DFT results

[r2SCAN] La2Ir2Au (P2/m): bulk modulus = 97 GPa
[HSE06] HfZr3SiC2 (Cmcm, #63): formation energy = -0.92 eV per atom
[PET-MAD-S 1.6 (machine-learned potential)] TiAuAl (I4mm), (110) surface, 4.1 Å film: surface energy = 1.49 J/m²
[HSE06] Ti6Pt7Al16 (Fm-3m, #225), Nb-on-Ti substitution, 1 out of 6: density of states within about 0.4 eV of the Fermi level = 0.229 states/eV per atom
[HSE06] Cs2CuAgCrTe4 (Cm, #8): density of states within about 0.4 eV of the Fermi level = 0.294 states/eV per atom, spin polarisation near the Fermi level = 15.23 %, largest spin moment on one atom = 3.498 μB, energy of mixing from Cs2Cu2CrTe4 and Cs2Ag2CrTe4 in the C2/m structure = 9.589 meV/atom
[HISS] L21 TiCu2Al, Cd-on-Al substitution, 1 out of 8: density of states within about 0.4 eV of the Fermi level = 0.289 states/eV per atom
[r2SCAN] Mg2SeI2, S-on-Se substitution in a sheet, 1 out of 7: electron affinity = 3.24 eV
[r2SCAN] RuCo2PtAl4, slab cut parallel to the (11-20) plane, parent-cubic {110} orientation, with a thickness of about 8 Å: work function = 4.91 eV
[WC] NbCu2 (P6/mmm, #191), (11-20)-oriented surface, 10.6 Å thick film: work function = 4.66 eV
[PET-OMat-S (machine-learned potential)] Mn2In3 (P4/m, #83) (remark: not the ground state): volume = 19.5 Å³ per atom
[rev-vdW-DF2] MgRh2Si (Cmcm, #63), neutral vacancy on the Si sublattice, 24-atom host supercell, chemical potentials taken from the elemental phases (remark: doubtful: it includes the strain energy of another functional's geometry): formation energy = 3.27 eV
[r2SCAN+rVV10] CdO (Fm-3m), Lu substituting for Cd, 12.5% Lu: density of states within about 0.4 eV of the Fermi level = 0.076 states/eV per atom
[r2SCAN] CuAgCd4Ga2Se8 (Pm): hole mass (harmonic mean over directions) = 0.315 m_e, energy of mixing from AgCd2GaSe4 and CuCd2GaSe4 in the Pmn21 structure = 3.226 meV/atom
[HSE06] Ba6Ag5Ga (C2/m, #12), neutral vacancy on the Ag sublattice (site 3 of 3), 24-atom host supercell, chemical potentials taken from the elemental phases (remark: doubtful: it includes the strain energy of another functional's geometry): formation energy = 0.49 eV
[r2SCAN] orthorhombic CaZrO3 (Pnma): volume = 13.0 Å³ per atom; vs measured: volume = 12.87 Å³/atom (diffraction)
[r2SCAN+D3(BJ)] MgLa3AlS7 (P63, #173), Br-on-S substitution (site 3 of 3), 1 out of 14: theoretical widest gap near the Fermi level = 2.657 eV, theoretical gap between filled and empty levels = 0.000 eV
[BLYP] RbTiSe2, slab cut parallel to the (001) plane, thickness ≈ 8 Å, indices referred to the ordered cell: largest spin moment on one atom = 0.858 μB
[HISS] NbVO5 (Pmn21, #31), Mo-on-Nb substitution, 12.5% Mo substitution: theoretical widest gap near the Fermi level = 3.521 eV, theoretical gap between filled and empty levels = 3.521 eV, net spin moment of the cell = 1 μB
[PBEsol] wolframite-type GaTaO4, (010)-oriented surface, 16.7 Å thick film: electron affinity = 4.31 eV
[SevenNet-0 (machine-learned potential)] Pt2NiCuAl6 (P3m1, #156): volume = 15.4 Å³ per atom
[PBEsol] Ga7P6As (R3m, #160), neutral interstitial Cu, 42-atom host supercell, chemical potentials taken from the elemental phases: formation energy = 1.97 eV
[SG4] Ba2In6Sn (P-3m1, #164), (10-10)-oriented surface, 11.7 Å thick film: work function = 2.84 eV
[PBEsol] CaScSe2 (P4/nmm, #129), neutral Sc-on-Se antisite defect (next to 1 Ca and 5 Sc), 32-atom host supercell, chemical potentials taken from the elemental phases: formation energy = 6.41 eV
[r2SCAN] HfNbTi3C5 (I4mm), neutral Ti vacancy (site 2 of 3), 50-atom cell: mean outward shift of the defect site's first shell of neighbours = 0.085 Å, largest shift of a host atom = 0.102 Å
[r2SCAN+rVV10] YMnFeGe2 (I-4m2, #119), (100)-oriented surface, 3.9 Å thick film: work function = 4.18 eV
[r2SCAN] Y2NbIr3 (P63/mmc, #194), Gd-on-Y substitution, 1 out of 12: density of states within about 0.4 eV of the Fermi level = 0.633 states/eV per atom, spin polarisation near the Fermi level = 0.24 %, net spin moment of the cell = 7.143 μB, largest spin moment on one atom = 6.831 μB
[vdW-DF-cx] HfSn3Se8 (P-1), P substituting for Se (site 1 of 4), 1 in 16 (remark: doubtful: the moment doesn't fit the electron count, so bands are partly filled on this k-mesh): net spin moment of the cell = 0.576 μB, largest spin moment on one atom = 0.125 μB
[HSEsol] Hf2CoGe2 (P4/mbm, #127), (100)-oriented surface, 9.3 Å thick film: density of states within about 0.2 eV of the Fermi level = 0.273 states/eV per atom
[r2SCAN] Zr4IrGa (I422, #97), neutral interstitial B, 24-atom host supercell, chemical potentials taken from the elemental phases: formation energy = 0.31 eV
[vdW-DF2] Cr3GaTiSe8 (R3m, #160): largest spin moment on one atom = 2.828 μB
[r2SCAN+rVV10] NiPt (P2/m, #10) (remark: doubtful: it includes the strain energy of another functional's geometry): formation energy = -0.10 eV per atom; vs measured: NiPt (P4/mmm): formation enthalpy = -19 kJ/mol (298 K, calorimetry)
[LDA] AgIn5, slab cut parallel to the (010) plane, roughly 13 Å in thickness, outermost In sites occupied by Ga (remark: doubtful): density of states within about 0.2 eV of the Fermi level = 0.436 states/eV per atom